RPBE run on Cs2PtGe2 (P-1), compare: mixture finished: volume in RPBE = 43.55 Å³ per atom, formation energy in RPBE = -0.265 eV per atom
RPBE run on CaZrSb2 (R-3m), compare: mixture finished: volume in RPBE = 29.20 Å³ per atom, formation energy in RPBE = -0.785 eV per atom
RPBE run on Ti2Fe4SnSi (P4/mmm), compare: mixture finished: volume in RPBE = 12.92 Å³ per atom, formation energy in RPBE = -0.381 eV per atom, largest moment on an atom in RPBE = 0.00 μB
RPBE run on BiZn2Ta3O12 (P-42_1m), compare: mixture finished: volume in RPBE = 12.55 Å³ per atom, formation energy in RPBE = -1.946 eV per atom
RPBE run on Ba7Ca8SnO16 (Pmn21), compare: mixture finished: volume in RPBE = 18.86 Å³ per atom, formation energy in RPBE = -2.437 eV per atom
RPBE run on Hf4Zr16O37S (P1), compare: mixture finished: volume in RPBE = 12.95 Å³ per atom, formation energy in RPBE = -3.075 eV per atom
RPBE run on rock-salt HfN (Fm-3m), compare: structure finished: volume in RPBE = 11.96 Å³ per atom, formation energy in RPBE = -1.464 eV per atom; vs experimental value: volume 11.53 Å³/atom (diffraction), formation enthalpy -374 kJ/mol, or -1.938 eV/atom (298 K)
RPBE run on HfFeSb (F-43m), compare: mixture finished: volume in RPBE = 19.69 Å³ per atom, formation energy in RPBE = -0.331 eV per atom, largest moment on an atom in RPBE = 1.20 μB
RPBE run on B2 RhBe, compare: elements finished: volume in RPBE = 10.95 Å³ per atom, formation energy in RPBE = -0.603 eV per atom
RPBE run on ScCuSb (F-43m), compare: mixture finished: volume in RPBE = 20.87 Å³ per atom, formation energy in RPBE = -0.467 eV per atom
RPBE run on Al2Si2O7 (P2_1/c), compare: mixture finished: volume in RPBE = 9.95 Å³ per atom, formation energy in RPBE = -2.611 eV per atom; vs experimental value: Al2Si2O7 (metakaolinite): formation enthalpy -792.7 kcal/mol (298 K)